ordered Mg0.25Zn0.75O (space group Cm, monoclinic) was studied in SevenNet-0+D3(BJ) (machine-learned potential), where its formation energy equals -1.80 eV/atom.

H4FeO2Br2 (space group C2/m, monoclinic) (spins up-up-down-down) was studied in PBEsol, where its magnetic moment equals 0.00 μB/atom.

krypton (space group Fm-3m, cubic) (at 8 GPa) was studied in rVV10 (remark: doubtful), where its hole mass (harmonic mean over directions) equals 0.905 m_e.

Au2HgSnS2Te2 (space group Fmm2) was studied in HSE06, where its calculated band gap equals 0.25 eV.

ZnFe2RuC (space group P4/mmm, tetragonal) (at 15 GPa) was studied in PBEsol, where its density of states within about 0.2 eV of the Fermi level equals 0.742 states/eV per atom, its spin polarisation near the Fermi level equals -9.21 %, its largest spin moment on one atom equals 1.605 μB, its magnetocrystalline anisotropy (positive for an easy axis) equals 0.097 meV/atom, its magnetocrystalline anisotropy per volume (positive for an easy axis) equals 1.473 MJ/m³ and its orbital moment of the most magnetic element equals 0.041 μB.

Within r2SCAN+D3(BJ), C10H10Br4N2Pt (space group C2/m, monoclinic) (+1.5% shear strain between [001] and [010]) is found to have an electron effective mass of 2.99 m_e.

Within MS2, W2Si (space group P-31m) (+2% biaxial strain in the (0001) plane) is found to have a density of states within about 0.2 eV of the Fermi level of 0.413 states/eV per atom, an energy relative to the unstrained cell of 4.340 meV/atom and a mean in-plane stress, positive in tension of 2.010 GPa.

Sn8GePb7 (space group P-4, tetragonal) was studied in WC, where its density of states within about 0.4 eV of the Fermi level equals 0.199 states/eV per atom.

Within r²SCAN, AlZn2Au8 (space group C2/m, monoclinic) (-2% biaxial strain in the (100) plane) is found to have a longest distance from Al to its first shell of neighbours of 3.288 Å and a strain normal to the (100) plane of 3.614 %.

Within r2SCAN+rVV10, ZnNi9Sb2 (space group I4/mmm, tetragonal) (I4/mmm order with 67% unlike pairs) is found to have a density of states within about 0.4 eV of the Fermi level of 0.822 states/eV per atom.

Within HLE17, Pt5Ag (space group P4/mmm) (+0.8% biaxial strain in the (100) plane) is found to have a density of states within about 0.2 eV of the Fermi level of 1.426 states/eV per atom.

Experimentally, C3H5N3O4 (Cc) at ambient pressure has a volume of 9.47 Å³/atom (173 K, diffraction). Within r2SCAN+D3(BJ), C3H5N3O4 (space group Cc, monoclinic) (at 3 GPa) is found to have a volume of 8.1 Å³/atom.

Within PBEsol, YLi3As2 (space group P-3m1, trigonal) is found to have a formation energy of -1.02 eV/atom.

Experiment gives SiC (phase not stated) a formation enthalpy of -65.3 kJ/mol (298 K). silicon carbide (space group P3m1, trigonal) was studied in r2SCAN-L, where its formation energy equals -0.30 eV/atom.

Within PET-OMAD-S (machine-learned potential), PbHg3Te4 (space group R3m) (remark: without LO-TO splitting) is found to have a highest zone-center phonon of 134 cm-1.

Within PBEsol, Au3InSbBi (space group P21/m, monoclinic) is found to have a formation energy of -0.07 eV/atom.

Within HSE06, VInCsCl6 (space group P312, trigonal) (spins up-up-down-down) is found to have a calculated band gap of 2.42 eV.

Within PBEsol, monoclinic iron(III) niobate (space group P2/c, monoclinic) (+2% biaxial strain in the (001) plane, other dimensions held) (remark: doubtful) is found to have a hole mass (harmonic mean over directions) of 1.078 m_e.

In experiments on ScVO3 (Pnma), a = 5.401, b = 7.501, c = 5.071 Å (295 K, on the paper's own axes). ScVO3 (space group Pnma) (-0.5% uniaxial strain along [010]) was studied in HSE06, where its lattice constant a equals 5.441 Å, its lattice constant b equals 7.404 Å, its lattice constant c equals 5.055 Å, its density equals 4.693 g/cm³, its mean distance to the nearest neighbour equals 1.981 Å and its shortest distance from O to its first shell of neighbours equals 1.942 Å.

Within HSE06, NbNaTe2 (space group P-6m2, hexagonal) is found to have a volume of 25.2 Å³/atom.

Within PBEsol, Cu2BeGeSe4 (space group Ama2, orthorhombic) is found to have a formation energy of -0.30 eV/atom.

HgPtVLi (space group F-43m, cubic) was studied in HSE06, where its calculated band gap equals 0.82 eV.

AlInBaF6 (space group P312, trigonal) was studied in MS2 (remark: doubtful: it includes the strain energy of another functional's geometry), where its formation energy equals -3.16 eV/atom.

Within PBEsol+DMFT, TiVO4 (space group I41md) is found to have a calculated band gap of 0.00 eV.